Computed values

[TPSS] AgCu2GaS4 (Pmn21), -1% uniaxial strain along [001]: calculated E_gap = 0.00 eV
[r²SCAN+D3(BJ)] C7H6N4Se (P-1): calculated E_gap = 1.92 eV
[DFT (LDA)] CO2-I: calculated E_gap = 6.56 eV
[GLLB-SC] KZnCdBO3Cl2 (R3), at 0.5 GPa: calculated E_gap = 5.91 eV
[vdW-DF2] HfGa2-type TiAl2, +3% biaxial strain in the (001) plane: calculated E_gap = 0.00 eV
[PBEsol+DMFT] CrPt5 (Pm), +2.4% uniaxial strain along [010]: calculated E_gap = 0.00 eV
[DFT (r2SCAN)] Ca4NiAu3 (Pmm2): calculated E_gap = 0.00 eV
[DFT (LDA)] Sr2HfMoO6 (Fm-3m): calculated E_gap = 0.00 eV
[PBEsol+DMFT] NbCoNO (P4/nmm): calculated E_gap = 0.00 eV
[rev-vdW-DF2] TaHf2SSe5 (Cm): calculated E_gap = 0.00 eV
[hybrid DFT (HSE06)] PbSe2 (Fm-3m): calculated E_gap = 0.00 eV
[DFT (PBEsol)] La2NiCu (Amm2): calculated E_gap = 0.00 eV
[hybrid DFT (HSE06)] Hf5Co (Cmmm), on the lattice of Nb5Co: calculated E_gap = 0.00 eV
[DD-r²SCANH] C8H32N4O16P4 (I-4), at 4 GPa: calculated E_gap = 10.17 eV
[HISS] CaIrNi (Imma): calculated E_gap = 0.00 eV
[DFT (r2SCAN)] YGe3 (Cmcm), at 6 GPa: calculated E_gap = 0.00 eV
[r²SCAN+D3(BJ)] Nb2SSeTe2 (P3m1): calculated E_gap = 0.00 eV
[DD-RSH-CAM] BSeS (P-1): calculated E_gap = 3.39 eV
[hybrid DFT (HSE06)] TaTiW2Mo2 (I4/mmm): calculated E_gap = 0.00 eV
[hybrid DFT (HSE06)] Ta3W2CN4 (P3m1): calculated E_gap = 0.00 eV
[hybrid DFT (HSE06)] Ge3PO4F3 (R3): calculated E_gap = 5.53 eV
[TM] UNiGa5 (P4/mmm) (remark: not the ground state): calculated E_gap = 0.00 eV [observed: band gap 0 eV (a metal, no gap)]
[hybrid DFT (HSE06)] Cu2GeSe3 (Cc), +1% uniaxial strain along [100], other dimensions held: calculated E_gap = 0.39 eV [observed: unstrained Cu2GeSe3 (Cc): band gap 0.81 eV (300 K, optical absorption edge)]
[mBEEF] Fe3Sn2 (R-3m), -1.5% biaxial strain in the (0001) plane: calculated E_gap = 0.00 eV